First-principles data

Within r2SCAN meta-GGA, alpha-BiFeO3 is found to have an atomic volume of 12.5 Å3/atom. In experiments on it, the volume is 12.40 Å³/atom (10 K, diffraction).
BaTh2C6 (space group C2/m) was studied in vdW-DF3-opt2, where its ΔHf equals -0.16 eV/atom.
Nb2In7C (space group P-3m1) was studied in r2SCAN meta-GGA, where its solar absorptance of a flat surface equals 20 %, its plasmonic quality factor −ε1/ε2 at 633 nm equals 1.18, its optical reflectivity at a wavelength of 633 nm equals 81 %, its T_vis (daylight, 10 nm thick film) equals 13 %, its reflectivity difference ΔR between polarisations at λ = 633 nm equals 15 points and its average interband ε2 from 800 to 2500 nm equals 98.6.
NaAlS2 (space group Pna2_1) was studied in HSE06 hybrid DFT, where its computed smallest direct gap equals 4.88 eV.
NaVN2 (space group R-3m) was studied in r2SCAN+rVV10, where its ΔHf equals -0.80 eV/atom.
Within r2SCAN meta-GGA, scheelite LiYF4 is found to have an εs of 7.7.
Within r2SCAN meta-GGA, PdSb2 (space group Pa-3) is found to have a solar absorptance of a flat surface of 38 %, a plasmonic quality factor −ε1/ε2 at 633 nm of 0.00, an optical reflectivity at a wavelength of 633 nm of 64 %, a T_vis (daylight, 10 nm thick film) of 13 %, a reflectivity difference ΔR between polarisations at λ = 633 nm of 0 points and an average interband ε2 from 800 to 2500 nm of 39.1.
Rb2WMo2O10 (space group P212121) was studied in HSE06, on the structure from r2SCAN, of the electrons alone, at long wavelengths, where its HSE06 refractive index equals 1.792 and its optical birefringence from the HSE06 hybrid functional equals 0.169.
SnSiO4 (space group P2/c) was studied in HSE06 hybrid DFT, where its computed energy band gap equals 4.61 eV.
AcAg (space group Pm-3m) was studied in r2SCAN meta-GGA, where its room-temperature resistivity equals 17.7 μΩ cm.
Cs2AgBiCl6 double perovskite was studied in an optimally tuned hybrid (PBE-based, with a spin-orbit correction), where its computed difference between the minimum direct gap and the fundamental gap with the optimally tuned hybrid functional equals 0.51 eV.
Within r2SCAN+rVV10, for the best-conducting or the mean polarisation, Ba2NbO2F3 (space group I-4m2) (wavelength: 633, thickness: 10) is found to have a lowest plasmon energy ħω_p (highest-conductivity or averaged polarization) of 0.85 eV and a photon energy for an interband contribution of 1 to the imaginary permittivity (light polarized along the best-conducting direction or polarization-averaged) of 0.81 eV.
LiPd7 (space group Fm-3m) was studied in r2SCAN meta-GGA, where its ΔHf equals -0.16 eV/atom.
ZrZn2Al (space group P4/mmm) was studied in r2SCAN meta-GGA, where its ΔHf equals -0.43 eV/atom.
Within DFT (PBEsol), CaZrB4 (space group P6/mmm) is found to have a ΔHf of -0.63 eV/atom.
NaZnP (space group P4/nmm) was studied in HSE06 hybrid DFT (remark: without LO-TO splitting), where its highest phonon wavenumber at q = 0 (without LO–TO splitting) equals 299 cm-1.
Within DFT (PBEsol), Y4PtTe3 (space group Pm-3m) is found to have a density ρ of 7.18 g/cm^3 and a Fermi-level density of states of 1.05 per eV per atom.
Within r2SCAN meta-GGA, LaNb3Pb (space group P4/nmm) is found to have a computed energy band gap of 0.00 eV.
Within r2SCAN meta-GGA, LiSrHF2 (space group P4/mmm) is found to have a ΔHf of -2.70 eV/atom.
Within DFT (PBEsol), Pd6Zn2SiP (space group P4mm) (wavelength: 532, thickness: 10) is found to have a chroma C* of 12, a solar absorptance of a flat surface of 37 %, a T_vis (daylight, 10 nm thick film) of 35 %, a bandwidth of hyperbolic dispersion of 0.00 eV and a reflectivity difference ΔR between polarisations at λ = 532 nm of 7 points.
Within r2SCAN, from the Fermi surface, Mg2Pd2Sn (space group R-3m) is found to have a direction-averaged plasma frequency of 6.76 eV.
LiCdSb (space group F-43m) was studied in HSE06 hybrid DFT, where its computed energy band gap equals 0.61 eV.
Within HSE06 with spin-orbit coupling, SrCaPb (space group Pnma) is found to have a computed energy band gap of 0.41 eV.
KAlF4 (space group Pnma) was studied in r2SCAN meta-GGA, where its ΔHf equals -3.64 eV/atom.
Within r2SCAN meta-GGA, half-Heusler LiMgBi (space group F-43m) is found to have a density ρ of 5.13 g/cm^3, a decomposition energy ΔEd (compound minus competing phases) of -80 meV per atom and a cohesive energy of 2.40 eV/atom.
Within r2SCAN+U+rVV10 with independent particles and r2SCAN+U+rVV10's gap, at long wavelengths, W2O5Cl2 (space group Cmm2) (gap: own, wavelength: 589, thickness: 500) is found to have a n(0) (IPA) of 2.33 and a static birefringence Δn (IPA) of 0.391.
Within r2SCAN meta-GGA, Tl2Sr(SeO4)2 (space group R-3m) is found to have a density ρ of 6.11 g/cm^3, a decomposition energy ΔEd (compound minus competing phases) of -2 meV per atom and a cohesive energy of 3.94 eV/atom.
Within an independent-particle absorption spectrum (r2SCAN, shifted to HSE06's gap), ilmenite CdTiO3 (space group R-3) is found to have a birefringence Δn at 589 nm of 0.108, an index of refraction n for 589 nm light of 2.24 and a computed absorption onset relative to the band gap of 0.10 eV.
LaBi2O4I (space group P4/mmm) was studied in HSE06 hybrid DFT, where its computed smallest direct gap equals 2.42 eV.
Cs3AgAuI5 (space group Pnma) was studied in HSE06 hybrid DFT, where its computed smallest direct gap equals 3.58 eV and its computed Eg^SOC equals 3.44 eV.
KIO2F2 (space group Pca2_1) was studied in r2SCAN+rVV10, where its ΔHf equals -1.57 eV/atom. In experiments on it, the formation enthalpy is -876.5 kJ/mol (298 K, solution calorimetry).
K2(ClF4)(HF2) (space group P4/mbm) was studied in HSE06 hybrid DFT, where its εs equals 7.9.